{"compound": "Sr₃In₁₁", "space_group": "Immm", "method": "r²SCAN+rVV10", "volume [Å³ per atom]": 27.9, "expt.": "volume = 28.10 Å³/atom (170 K, diffraction)"}
{"compound": "AlRuO4", "space_group": "I41md", "method": "r2SCAN meta-GGA", "volume [Å³ per atom]": 9.8}
{"compound": "CaPd₅Ge₂", "space_group": "I4/mmm", "method": "r2SCAN meta-GGA", "volume [Å³ per atom]": 16.2}
{"compound": "chalcopyrite CuAlS2", "space_group": "I-42d", "method": "r²SCANh", "volume [Å³ per atom]": 18.4, "expt.": "volume = 18.38 Å³/atom (diffraction)"}
{"compound": "HfTaV₄", "space_group": "F-43m", "method": "r2SCAN meta-GGA", "volume [Å³ per atom]": 15.6}
{"compound": "Sc₂V₃O₈", "space_group": "C2/m", "method": "r2SCAN meta-GGA", "volume [Å³ per atom]": 10.8}
{"compound": "Hf₇Re(P₂O₇)₈", "space_group": "P1", "method": "r2SCAN meta-GGA", "volume [Å³ per atom]": 14.5}
{"compound": "Y₁₆RhSi₃₁", "space_group": "Fmm2", "method": "r2SCAN meta-GGA", "volume [Å³ per atom]": 19.1}